{"formula": "Sn2GeC2Si7", "sg": "Cm, No. 8", "xc": "DFT (LDA)", "calculated Eg [eV]": 0.00}
{"formula": "CrTiHfN3", "sg": "Imm2, No. 44", "case": "(010) facet, 8.6 Å film", "xc": "HSE03", "remark": "doubtful", "calculated Eg [eV]": 0.00}
{"formula": "monoclinic HfO2", "sg": "P21/c, No. 14", "case": "(001) facet, 7.9 Å film", "measured": "bulk HfO2 (monoclinic, P21/c): band gap 5.7 eV", "xc": "HSE06@PBE", "calculated Eg [eV]": 6.12}
{"formula": "Ga2SeS", "sg": "Pmn21", "xc": "HSE06@PBE", "calculated Eg [eV]": 2.08}
{"formula": "GeBi2Te4", "sg": "R-3m, No. 166", "measured": "band gap 0.18 eV", "xc": "rev-vdW-DF2", "calculated Eg [eV]": 0.52}
{"formula": "SrSnO2", "sg": "P21/c", "xc": "HSE06@PBE", "calculated Eg [eV]": 2.45}
{"formula": "ordered MoS1.5Se0.5", "sg": "Pm, No. 6", "case": "2D slab, 1 layer", "measured": "MoS1.5Se0.5 (alloy, P63/mmc): optical gap 1.79 eV (1 layer, photoluminescence)", "xc": "SCAN", "calculated Eg [eV]": 1.71}
{"formula": "AlBN2", "sg": "R3m, No. 160", "xc": "PBEsol+D3(BJ)", "calculated Eg [eV]": 3.09}
{"formula": "VBr3", "sg": "R-3, No. 148", "case": "2D slab, 1 layer", "xc": "DFT-HSE06", "calculated Eg [eV]": 2.50}
{"formula": "AuAlSe2", "sg": "Pmn21, No. 31", "xc": "HSE06@PBE", "calculated Eg [eV]": 0.97}
{"formula": "Sn4SSe2Te", "sg": "Pm", "case": "sheet, 1 layer", "xc": "rev-vdW-DF2", "calculated Eg [eV]": 0.75}
{"formula": "AgCuPdSn", "sg": "Pmn21, No. 31", "case": "(100) facet, 4.5 Å film", "xc": "DFT-PBEsol", "calculated Eg [eV]": 0.00}
{"formula": "Sn2RhVTe6", "case": "sheet", "xc": "DFT-PBE", "calculated Eg [eV]": 0.00}
{"formula": "SrBiS2F", "sg": "P4/nmm", "measured": "optical gap 1.07 eV (at an unstated temperature, by optical absorption, on a powder)", "xc": "HSE06@PBE", "calculated Eg [eV]": 1.13}
{"formula": "zinc blende Si0.5Ge0.5", "case": "(110) facet, 4.0 Å film, hydrogen-capped", "measured": "Si0.5Ge0.5 (alloy, amorphous): optical gap 1.43 eV (film, hydrogenated a-Si,Ge:H, about 50 at.% Ge, magnetron sputtered, Tauc plot)", "xc": "DFT-r2SCAN", "calculated Eg [eV]": 2.44}
{"formula": "ordered Cd0.5Zn0.5S", "sg": "R3m, No. 160", "case": "(11-20) facet, 5.9 Å film", "xc": "DFT-HSE06", "calculated Eg [eV]": 3.15}